According to MACE-MPA-0+D3(BJ) (machine-learned potential), ordered AsSbSe1.5Te1.5 (Cm, monoclinic) (under an applied pressure of 4.5 GPa) has a volume of 24.5 Å³/atom. According to PBE+D3(BJ), SnZrSe4 (P2/m, monoclinic) has a volume of 25.2 Å³/atom. According to DFT (LDA), 4H-ZnS (P63mc) has a volume of 18.7 Å³/atom. Measurements on it find a volume of 19.81 Å³/atom (4-layer polytype, diffraction). At the PBEsol+SOC level, HfPbLa2O6 (R-3, rhombohedral) (under an applied pressure of 3 GPa) shows a volume of 15.5 Å³/atom. According to DFT-PBE, Sc3C2Cl (P-3m1, trigonal) has a volume of 15.1 Å³/atom. At the DFT-PBE level, rock-salt LaAs (Fm-3m) shows a volume of 29.9 Å³/atom. Measurements on it find a volume of 29.09 Å³/atom (diffraction). At the MACE-MPA-0 (machine-learned potential) level, ordered CdSn0.5Ge0.5O3 (R3, rhombohedral) (+0.8% (0001) biaxial strain) shows a volume of 12.8 Å³/atom. According to DFT-PBE, 14H-silicon carbide has a volume of 10.5 Å³/atom. Experimentally, SiC (P3m1) has a volume of 10.35 Å³/atom (diffraction). According to SevenNet-l3i5 (machine-learned potential), KTa3O8 (Pmmn) has a volume of 16.1 Å³/atom. At the DFT-PBEsol level, ordered Ta0.4Nb0.6N (P-6m2, hexagonal) shows a volume of 10.6 Å³/atom. According to DFT-PBE, Al3Ga4N3As4 (R3m, rhombohedral) has a volume of 18.0 Å³/atom. According to PET-OMat-S (machine-learned potential), TiLaO2S (P4/mmm, tetragonal) (under an applied pressure of 2 GPa) has a volume of 15.1 Å³/atom. At the DFT-PBEsol level, AlN (Fm-3m) (+2% uniaxial strain along [111]) shows a volume of 8.5 Å³/atom. As measured, unstrained AlN (P63mc) has a volume of 10.43 Å³/atom (diffraction). According to DFT-PBEsol, half-Heusler SnPdHf (F-43m, cubic) has a volume of 20.6 Å³/atom. Experiment gives SnPdHf (F-43m) a volume of 20.83 Å³/atom (diffraction). According to DFT-PBEsol, TiSi3O8 (C2, monoclinic) (under an applied pressure of 9 GPa) has a volume of 11.2 Å³/atom. At the DFT (LDA) level, Y2Te2S (R-3m) shows a volume of 28.0 Å³/atom. At the MACE-MPA-0 (machine-learned potential) level, TaNbSe5 (Pm) shows a volume of 28.3 Å³/atom. According to DFT-r2SCAN, Sn4Ni (Ccce, orthorhombic) has a volume of 22.7 Å³/atom. According to PET-OMAD-S (machine-learned potential), fluorite-type CuAl2 (Fm-3m, cubic) has a volume of 15.7 Å³/atom. As measured, CuAl2 (I4/mcm) has a volume of 14.96 Å³/atom (diffraction). According to DFT-PBE, scandium niobate (ScNbO4) (P-4m2, tetragonal) has a volume of 10.8 Å³/atom. According to DFT-r2SCAN, laurite (ruthenium disulfide) (under an applied pressure of 3 GPa) has a volume of 14.7 Å³/atom. In experiments on RuS2 (Pa-3) at ambient pressure, the volume is 14.72 Å³/atom (diffraction). According to DFT-PBEsol, yttrium orthoaluminate (YAlO3) (R-3c, rhombohedral) has a volume of 10.1 Å³/atom. As measured, YAlO3 (P63/mmc) has a volume of 12.34 Å³/atom (diffraction). At the DFT-PBE level, GaIn2ScO6 (R3, rhombohedral) (+3% (0001) biaxial strain) shows a volume of 12.5 Å³/atom. According to MEAM (force field), Al4Ni3 (C2/m, monoclinic) ([010] axis strained uniaxially by -0.5%) (remark: doubtful: it relaxed to a cell whose proportions differ from the given one's by over 8%) has a volume of 13.9 Å³/atom. At the DFT (LDA) level, Ti4H5 (P-42m, tetragonal) shows a volume of 8.6 Å³/atom. According to EAM (force field), NiZr2 (I4/mcm, tetragonal) (-2.4% (001) biaxial strain) has a volume of 17.5 Å³/atom. When unstrained NiZr2 (I4/mcm) is measured, the volume is 18.47 Å³/atom (diffraction). According to DFT-PBE, HfZrO4 (I-4m2) has a volume of 14.5 Å³/atom. At the DFT-PBE level, Zr3TiN4 (Pmmm) (+0.8% biaxial strain in the (010) plane) shows a volume of 11.7 Å³/atom. According to DFT-PBE, GeTiSe4 (Cmmm, orthorhombic) has a volume of 23.7 Å³/atom. At the PET-OMAD-S (machine-learned potential) level, In6P5As (Pm, monoclinic) shows a volume of 25.9 Å³/atom. At the vdW-DF2 level, ZnCd2Te3 (I-4m2, tetragonal) shows a volume of 37.2 Å³/atom. According to DFT-PBE, NiAgAsCl (R3m, rhombohedral) (-0.8% (0001) biaxial strain) has a volume of 18.5 Å³/atom.